First-principles data

ScVSi₂ (space group Pmc2₁, No. 26), uniaxial strain ∥ [001]: +3% by WC -> calculated bandgap energy 0.00 eV
SrO₂ (strontium peroxide) (space group Fm-3m, No. 225), P = 4 GPa by HSE -> calculated bandgap energy 0.00 eV
InSn (space group Cmme) by WC -> calculated bandgap energy 0.00 eV [lab value: InSn (phase not stated): band gap = 0 eV (a metal, no gap)]
Cu₂SnS₃ (dicopper tin trisulfide) (space group Cc, No. 9), (001) in-plane biaxial strain of +1% by GGA-PBEsol -> calculated bandgap energy 0.00 eV
CuSe (space group P63mc) by HSE -> calculated bandgap energy 0.00 eV
TiSi₂O₆ (space group C222, No. 21), uniaxial strain ∥ [100]: -1% by GGA-PBE -> calculated bandgap energy 4.21 eV
AgBiCl4 (space group C2/m) by PBE+D3(BJ) -> calculated bandgap energy 1.65 eV
Ga2AlAs3 (space group Imm2), +1.6% uniaxial strain along [010], other dimensions held by HSE06@PBE -> calculated bandgap energy 1.22 eV
C14 YMg₂ by r²SCAN -> calculated bandgap energy 0.00 eV
2H-Si₀.₅Ge₀.₅, (0001) in-plane biaxial strain of -0.8% by HSE06@PBE -> calculated bandgap energy 0.96 eV [lab value: Si0.5Ge0.5 (alloy, amorphous): optical gap = 1.45 eV (film, hydrogenated a-Si,Ge:H, about 50 at.% Ge, glow discharge, Tauc plot)]
SnSi7C8 (space group Pm) by HSE06@PBE -> calculated bandgap energy 2.46 eV
MnP-type PtGe (space group Pnma), +6.75% shear strain between [001] and [010] by MS2 -> calculated bandgap energy 0.00 eV [lab value: unstrained PtGe (B31, Pnma): band gap = 0 eV (a metal, no gap)]
HfTi₂SiO₈ (space group Pm, No. 6) by PBE0 -> calculated bandgap energy 4.10 eV
tetragonal strontium titanate (space group I4/mcm, No. 140), (001) in-plane biaxial strain of -1.5% by GLLB-SC -> calculated bandgap energy 4.17 eV [lab value: unstrained SrTiO3 (perovskite, I4/mcm): band gap = 3.26 eV (single crystal, 3 K, optical absorption)]
ordered AlTe₀.₅Se₀.₂₅S₀.₂₅ (space group P3m1, No. 156), in the Ga₄Te₂SeS lattice by GW (G0W0 from PBE) -> calculated bandgap energy 1.40 eV
ordered Zr₅Al₀.₅Ga₀.₅Sn₃ (space group P-31m, No. 162) by GGA-PBEsol -> calculated bandgap energy 0.00 eV
ordered In₀.₄Ga₀.₄Al₀.₂N (space group C222₁, No. 20), uniaxial strain ∥ [010]: +0.5% by HSE06@PBE -> calculated bandgap energy 1.63 eV
In₂TlGaTe₄ (space group I222, No. 23), (100) in-plane biaxial strain of -3.6% by GGA-PBE -> calculated bandgap energy 0.00 eV
ZrSn₃S₈ (space group R-3m, No. 166), (0001) in-plane biaxial strain of +1.5% by GGA-PBEsol -> calculated bandgap energy 0.65 eV
ordered ZrSSe₀.₅Te₀.₅, free-standing 2D crystal by GGA-PBEsol -> calculated bandgap energy 0.19 eV
inverse spinel magnesium gallate (space group Imma, No. 74) by GGA-PBE -> calculated bandgap energy 2.65 eV
ordered Ge₂.₅Si₀.₅N₄ (space group I-4, No. 82) by PBE0@PBE -> calculated bandgap energy 4.46 eV
Au₂CdGeSe₄ (space group I-42m, No. 121) by GGA-PBE -> calculated bandgap energy 0.00 eV
InGaAlN₃ (space group Cc, No. 9) by HSE06@PBE -> calculated bandgap energy 2.89 eV
BiSbSe2Te (space group R3m) by GW (G0W0 from PBE) -> calculated bandgap energy 0.57 eV [lab value: BiSbSe2Te (phase not stated): band gap = 0.3 eV (single crystal, approximate, bulk gap of topological insulator)]
SnSSe (space group C2/m, No. 12), uniaxial strain ∥ [010]: +1% by GW (G0W0 from PBE) -> calculated bandgap energy 1.16 eV [lab value: SnSSe (alloy, P-3m1): band gap = 1.59 eV (nanostructure, diffuse reflectance)]
ZnGeO₂ (space group P4/nmm, No. 129) by HSE06@PBE -> calculated bandgap energy 2.47 eV
CaMg2Sb2 (space group P-3m1), -0.75% biaxial strain in the (0001) plane by MS2 -> calculated bandgap energy 1.06 eV
ordered Ga₀.₇₅Al₀.₂₅P₀.₇₅As₀.₂₅ (space group Cm, No. 8), (001) in-plane biaxial strain of +2% by r²SCAN -> calculated bandgap energy 1.52 eV
Zr₁₂MnCoTe₄ (space group P-62m, No. 189), (0001) in-plane biaxial strain of +1% by DFT-LDA -> calculated bandgap energy 0.00 eV
MnWCoNi (space group Fmmm, No. 69), (001) in-plane biaxial strain of -1.5% by DFT-LDA -> calculated bandgap energy 0.00 eV
NbCr₃C₄ (space group Pmmm, No. 47) by GGA-PBEsol -> calculated bandgap energy 0.00 eV